First-principles data

| compound | space group | system | theory | remark | result | experimental value |
|---|---|---|---|---|---|---|
| tetragonal ordered PbZr0.5Ti0.5O3 | I4mm, No. 107 | +1.6% uniaxial strain along [001] | GGA-PBEsol | - | average electronic part of the relative permittivity 6.756; n_avg (long-wavelength limit, mean over directions) 2.599; birefringence (n_e − n_o) -0.072 | PbZr0.5Ti0.5O3 (alloy, P4mm): refractive index = 2.54 (film, ellipsometry at 633 nm); PbZr0.5Ti0.5O3 (perovskite, P4mm): electronic permittivity = 5.64 (film, spectroscopic ellipsometry) |
| cubic VH2 | Fm-3m, No. 225 | on the lattice of TiH2 | GGA-PBEsol | without LO-TO splitting | highest optical phonon frequency at Γ 1178 cm^-1 | - |
| orthorhombic HfTa4C5 | Immm, No. 71 | -0.5% uniaxial strain along [001] | r²SCAN | - | DOS within ~0.2 eV of E_F 0.248 states/eV per atom; strain-induced change in total energy 0.467 meV atom⁻¹; uniaxial normal stress (compression negative) -2.650 GPa | - |
| monoclinic ordered VSe0.5S0.5 | C2/m, No. 12 | - | GGA-PBEsol | - | DOS within ~0.2 eV of E_F 0.992 states/eV per atom | - |
| rhombohedral ordered Ta0.4Nb0.6C | R-3m, No. 166 | - | PET-OMAD-S (machine-learned potential) | - | mean atomic volume 11 A^3/atom | - |
| GdGaB4 | Cmmm | - | PBE+U | - | magnetization M 0.0 μB/atom | - |
| fcc Ir | Fm-3m | +0.75% biaxial strain in the (111) plane | SevenNet-0 (machine-learned potential) | - | mean atomic volume 15 A^3/atom | unstrained Ir (Fm-3m): volume = 14.15 Å³/atom (diffraction) |
| FeCoSi4 | R-3m | +2.4% uniaxial strain along [1-100] | PET-OMat-S (machine-learned potential) | - | mean atomic volume 13 A^3/atom | - |
| orthorhombic RuB4 | Pnnm, No. 58 | -2.4% uniaxial strain along [100] | GGA-PBEsol | doubtful | DOS within ~0.2 eV of E_F 0.200 states/eV per atom | - |
| monoclinic ordered WSe1.5S0.5 | Cm, No. 8 | -1.5% biaxial strain in the (100) plane | r²SCAN+rVV10 | doubtful | electron effective mass m* 0.49 m₀ | - |
| tetragonal Sr2CaZr2O7 | I4mm, No. 107 | - | r²SCAN | - | calculated VBM–CBM gap 3.7 eV | - |
| hexagonal diamond Si | P63/mmc | - | r²SCAN | - | calculated VBM–CBM gap 0.6 eV | band gap = 1.2 eV (4-layer polytype, optical transmission) |
| trigonal Ta2NbMoCo8 | P3m1, No. 156 | - | GGA-PBE | - | heat of formation -0.2 eV atom⁻¹ | - |
| chalcopyrite CuAlSe2 | I-42d | +1.5% biaxial strain in the (001) plane | GGA-PBEsol | - | mean atomic volume 22 A^3/atom | unstrained CuAlSe2 (I-42d): volume = 21.54 Å³/atom (diffraction) |
| trigonal PbHgSe2 | P3m1, No. 156 | - | rVV10 | - | mean atomic volume 35 A^3/atom | - |
| CdZnSe2 | R3m | on the lattice of CdZnS2 | MACE-MPA-0 (machine-learned potential) | - | frequency of the lowest Γ-point optical mode (negative values denote imaginary frequencies) 22.30 cm^-1 | - |
| orthorhombic Si3TiO8 | Cmmm, No. 65 | - | RPBE | doubtful | hole conductivity effective mass (directional harmonic mean) 1.446 m₀ | - |
| monoclinic ordered Ta0.5Nb1.5Se3 | Pm, No. 6 | +2% biaxial strain in the (001) plane | PET-OMat-S (machine-learned potential) | - | mean atomic volume 21 A^3/atom | - |
| monoclinic ordered PtSSe0.5Te0.5 | Pm, No. 6 | - | vdW-DF | - | calculated VBM–CBM gap 0.0 eV | - |
| L12 ScPt3 | Pm-3m, No. 221 | - | r²SCAN+rVV10 | - | single-crystal elastic constant C44 128.7 GPa; VRH Poisson's ratio 0.299; longitudinal wave velocity of the polycrystalline aggregate 4.693 km s⁻¹; aggregate shear-wave velocity V_S 2.511 km s⁻¹; elastic-constant Debye temperature T_D 333.7 K | - |
| Cs2SiP2 | Ibam | -0.5% uniaxial strain along [010] | GGA-PBEsol | - | electron effective mass m* 0.54 m₀ | - |
| tetragonal Ba2ZrSnO6 | P4/mmm, No. 123 | +3.6% biaxial strain in the (110) plane, other dimensions held | LAK | - | electron effective mass m* 0.39 m₀ | - |
| tetragonal Hf2Zn | I4/mmm, No. 139 | - | PET-MAD-S 1.6 (machine-learned potential) | - | single-crystal elastic constant C44 86.71 GPa; VRH Poisson's ratio 0.316; longitudinal wave velocity of the polycrystalline aggregate 3.694 km s⁻¹; aggregate shear-wave velocity V_S 1.916 km s⁻¹; elastic-constant Debye temperature T_D 237.5 K | - |
| trigonal ZrTa2C3 | P-3m1, No. 164 | +2.4% uniaxial strain along [0001], other dimensions held | GGA-PBEsol | - | frequency of the lowest Γ-point optical mode (negative values denote imaginary frequencies) 93.93 cm^-1 | - |